crystal, symmetry, method, result, expt.
Cs2PbGe, R3, r²SCAN, lattice thermal conductivity in its best direction at 300 K by the Boltzmann equation in r2SCAN 0.17 W/(m K), -
MgZnO2, P3m1, r²SCAN, formation energy -2.2 eV/atom, -
CuTi2O5, "C2/c, monoclinic", r2SCAN+U, volume 11 Å³/atom, -
BiTe2, "P-3m1, trigonal", "r2SCAN+D4, from the Fermi surface", mean plasma frequency 7.28 eV, -
TiNb2Cu, "R-3m, rhombohedral", r²SCAN, density 7.68 g/cm³; energy above competing phases 112 meV/atom; cohesive energy 5.32 eV/atom; states at Fermi level 0.77 per eV per atom, -
Bi2O3, "I-43d, cubic", r²SCAN, density 7.08 g/cm³; energy above competing phases 161 meV/atom; cohesive energy 3.74 eV/atom, "Bi2O3 (P21/c): cohesive energy 1735.6 kJ/mol (298.15 K, enthalpy of atomisation at 298 K); Bi2O3 (α (bismite), P21/c): density 9.371 g/cm³ (298 K, X-ray density)"
Ir2B, "P63/mmc, hexagonal", "r2SCAN, intrinsic part, bands filled at 300 K", spin Hall conductivity in r2SCAN 64 ħ/e S/cm; spin Hall conductivity in r2SCAN with the spin along its own flow 423 ħ/e S/cm, -
orthorhombic PdGe, -, r²SCAN, volume 16 Å³/atom, volume 15.75 Å³/atom (diffraction)